Simulation summary

Crystal & Symmetry & Case & Theory & Remark & Magnetic moment per atom [μ_B/atom] & experimental value \\
\hline
Ta-Cr-Mo-Fe compound Ta2CrMo2Fe & C2/m & - & DFT-PBEsol & - & 0.35 & - \\
CoCu8 & I4/mmm & - & DFT (LDA) & - & 0.12 & - \\
CeTiGe & I4/mmm & (100) surface, 6.0 Å film & DFT-PBEsol & - & 0.49 & - \\
MgMnF4 & C2/c & (001) surface, 3.6 Å film & hybrid DFT (HSE06) & - & 0.83 & - \\
Fe-Pt-Co compound Fe3Pt5Co2 & P2/m & - & DFT (r2SCAN) & - & 1.58 & - \\
Ti-Fe-Al compound TiFe2Al & Fm-3m & (110)-oriented surface, 6.1 Å film & DFT (r2SCAN) & doubtful: the cells may be in different spin or electronic states, so their differences needn't come from the stated change & 0.79 & - \\
Fe-Ni compound FeNi2 & P-62m & - & DFT (r2SCAN) & - & 1.37 & FeNi2 (alloy, Fm-3m): saturation moment per atom = 1.444 μB (2 K, SQUID) \\
gadolinium lanthanum oxide GdLa2O3 & P-3m1 & - & HSEsol & - & 1.18 & - \\
Mg-Fe-Sn compound MgFe4Sn6 & I-42m & - & BEEF-vdW & - & 0.60 & - \\
NaCl-type BiPu & - & (110)-oriented surface, 6.7 Å film & DFT (r2SCAN) & not the ground state; doubtful: the cell isn't fully relaxed & 2.55 & - \\
Ti-Mn-Ga compound TiMn2Ga3 & Cmmm & (100)-oriented surface, 7.6 Å film & DFT (r2SCAN) & doubtful & 1.01 & - \\
strontium chromium iron oxide Sr4CrFeO6 & C2/m & - & DFT-PBEsol & not the ground state & 0.49 & - \\
vanadium manganese bromide V2MnBr6 & C2/m & - & PBEsol+SOC & not the ground state & 1.22 & - \\
europium iridium silicide EuIr2Si2 & I4/mmm & - & DFT (r2SCAN) & - & 1.36 & - \\
Fe-Pt-Zn compound FePt5Zn4 & P4/mmm & (101)-oriented surface, 11.1 Å film & hybrid DFT (HSE06) & - & 0.39 & - \\
BaNiF4 & Cmc21 & (010) surface, 7.2 Å film & DFT-PBEsol & - & 0.33 & - \\
Sr2CaNi9 & R3m & - & DFT (r2SCAN) & doubtful & 0.24 & - \\
Hf-Zr-Fe-Al compound HfZr2Fe6Al3 & Immm & - & DFT (r2SCAN) & doubtful: the cells may be in different spin or electronic states, so their differences needn't come from the stated change & 1.05 & - \\
Co-Ni compound CoNi & R-3m & (10-11)-oriented surface, 8.5 Å film & hybrid DFT (HSE06) & - & 1.42 & - \\
CrTaC2 & P4/mmm & - & DFT-PBEsol & - & 0.49 & - \\
CoPt3 & Pmmm & - & DFT (LDA) & - & 0.68 & Co0.25Pt0.75 (Pm-3m): saturation moment per atom = 0.7 μB \\
Pt-Co-Rh-Ni compound PtCoRh3Ni3 & Pmm2 & - & DFT (r2SCAN) & - & 0.97 & - \\
Na2CrF4 & P21/c & - & PBEsol+SOC & - & 0.57 & - \\
Ti2NbVO8 & Imm2 & - & MS-B86bl & - & 0.17 & - \\
FeBaO6I & P312 & (11-20)-oriented surface, 7.9 Å film & HSE12s & not the ground state & 0.41 & - \\
cesium indium vanadium chloride CsInVCl6 & P312 & (11-20)-oriented surface, 6.5 Å film & hybrid DFT (HSE06) & not the ground state & 0.33 & - \\
manganese cadmium aluminum oxide MnCdAl4O8 & F-43m & - & DFT (LDA) & - & 0.36 & - \\
VOBr2 & Immm & - & DFT (LDA) & - & 0.25 & - \\
Fe-Co-Pt compound FeCo2Pt & I-4m2 & (100)-oriented surface, 3.6 Å film & hybrid DFT (HSE06) & - & 1.98 & - \\
La-Fe compound LaFe & R-3m & (11-20)-oriented surface, 5.9 Å film & DFT-PBEsol & - & 0.42 & - \\
Ti-Ga compound Ti5Ga3 & I4/mcm & - & DFT (r2SCAN) & - & 0.43 & - \\
hafnium silicide Hf3Si & - & slab cut parallel to the (100) plane, about 11 Å thick, with Mn for the outermost Hf & DFT (r2SCAN) & - & 0.21 & - \\